DFT results

B31 NiSi, +3% (001) biaxial strain, out-of-plane dimension fixed | GFN1-xTB (tight binding) (remark: doubtful: it relaxed to a cell whose proportions differ from the given one's by over 8%; without LO-TO splitting) | highest Γ-point phonon frequency: 269 cm⁻¹ [expt.: NiSi (Pnma): highest zone-centre phonon 398 cm⁻¹ (film, Raman scattering at room temperature)]
Hg2SSe [P3m1] | PBE+D3 | average volume per atom: 28 Å3/atom